{"compound": "PbZnSSe", "space_group": "#25", "method": "PET-MAD-S 1.6 (machine-learned potential)", "volume [Å³/atom]": 25.9}
{"compound": "FeSbS4", "space_group": "Cmmm", "method": "DFT-PBE", "volume [Å³/atom]": 20.5}
{"compound": "PbHgSSe", "space_group": "#25", "system": "at 6 GPa", "method": "PET-OMat-S (machine-learned potential)", "volume [Å³/atom]": 23.7}
{"compound": "Mg5Zn2O7", "space_group": "#12", "system": "+4.5% uniaxial strain along [010]", "method": "DFT-r2SCAN", "volume [Å³/atom]": 9.6}
{"compound": "L10 NiCu", "system": "+0.5% uniaxial strain along [110]", "method": "MEAM (force field)", "volume [Å³/atom]": 11.4}
{"compound": "Mg3Li2Au", "space_group": "#164", "system": "-0.75% biaxial strain in the (10-10) plane", "method": "DFT-PBEsol", "volume [Å³/atom]": 17.7}
{"compound": "Mn4N", "space_group": "Pm-3m", "method": "DFT-PBEsol", "remark": "doubtful", "volume [Å³/atom]": 10.0, "lab value": "volume = 11.57 Å³/atom (diffraction)"}
{"compound": "K3RbSeTe4", "space_group": "#44", "system": "-0.5% biaxial strain in the (001) plane", "method": "DFT-PBE", "volume [Å³/atom]": 43.1}